Simulation summary

[PBE] Fe2Co2PdPtMnNi in R3m, at 3 GPa: net magnetic moment μ = 1.73 Bohr magnetons per atom
[PBEsol] Ti4CN in I-4m2, (001) biaxial strain, ε = +0.5%: lattice strain Δd/d0 of the (001) planes = -0.286 %
[MACE-MPA-0 (machine-learned potential)] Hg2MgSTe2 in Imm2, uniaxial strain ∥ [100]: -1% (remark: without LO-TO splitting): top zone-centre optical mode = 274 cm⁻¹
[PBEsol] HfZr3O8 in Amm2, uniaxial strain ∥ [100]: +1%: lattice parameter a = 3.615 Å, b-axis length = 7.112 Å, unit-cell parameter c = 10.32 Å, mass density = 7.260 g/cc, mean nearest-neighbor separation = 2.071 Å, shortest bond length from Hf to its first coordination sphere = 2.058 Å
[r2SCAN+rVV10] SnPtS4 in C2/m: calculated minimum direct energy gap = 1.425 eV
[SevenNet-l3i5 (machine-learned potential)] TiSiO4 (titanium orthosilicate) in Pnc2, (001) biaxial strain, ε = -2%: cell volume per atom = 8.9 Å^3/atom
[PBEsol] CdZn3S2Se2 in R3m (remark: doubtful): static k value = 10.0
[PBE+D3(BJ)] AlB7N8 in Pmm2: cell volume per atom = 9.7 Å^3/atom
[LDA] 4H-silicon carbide, (0001) biaxial strain, ε = +2%: cell volume per atom = 10.4 Å^3/atom [experiment: unstrained SiC (R3m): volume = 10.35 Å³/atom (diffraction)]
[RPBE] ZrTiMo2Si4 in Pmm2: D(E) averaged from about 0.2 eV below to about 0.2 eV above EF = 0.633 states/eV per atom
[PET-OMAD-S (machine-learned potential)] w-BN in P63mc, +1.5% biaxial strain in the (0001) plane, other dimensions held: strain energy per atom = 8.267 meV/atom, mean in-plane stress σ∥ (positive = tensile) = 14.48 GPa
[r2SCAN] FeZrVO6 in C2/m: net magnetic moment μ = 0.00 Bohr magnetons per atom